Formula; Space group; System; Functional; Remark; Result; observed
AuCl3; P21/c; ε_biax = +1% in the (001) plane; rev-vdW-DF2; -; volume 26.1 Å^3/atom; unstrained AuCl3 (P21/c): volume = 26.81 Å³/atom (diffraction)
AuC2HgTi4; P-6m2; -; PET-OMAD-S (machine-learned potential); -; formation energy from the elements -0.72 eV per atom; -
Ga7AlTe2Se6; P3m1; -; GLLB-SC; -; me* 0.45 m0; -
I6MnNa2; Fm-3m; -; SevenNet-l3i5 (machine-learned potential); -; lowest ω_opt(Γ) (< 0 if imaginary) -76.91 cm^-1; -
AlCs2GaS4; C2; -; GGA-PBEsol; -; mean distance d_avg of the 12 nearest atoms from the Cs site 3.880 Å; -
Co3Fe5Mn2; P2/m; -; MEAM (force field); -; compression modulus 193 GPa; -
Cu4IrNi3; Cmm2; -; r²SCAN; -; formation energy from the elements 0.07 eV per atom; -
BaGe2Ru2; Fddd; ε_biax = +3% in the (010) plane; PET-OMAD-S (machine-learned potential); -; "E_strain 19.27 meV atom⁻¹; mean in-plane normal stress in the tension-positive convention 4.609 GPa"; -
C14H18Ag2Cl4N2; C2/m; ε_biax = +1.5% in the (001) plane; r²SCAN+D3(BJ); -; "E_strain 0.413 meV atom⁻¹; mean in-plane normal stress in the tension-positive convention 0.390 GPa"; -
Au2CuSn4; R-3m; -; GGA-PBEsol; without LO-TO splitting; maximum zone-center phonon frequency (no LO-TO splitting) 202 cm^-1; -
MoPd7; I4/mmm; -; rev-vdW-DF2; -; computed E_gap 0.00 eV; -
HgInGa4Te8; P-42m; -; PET-MAD-S 1.6 (machine-learned potential); -; lowest ω_opt(Γ) (< 0 if imaginary) 32.62 cm^-1; -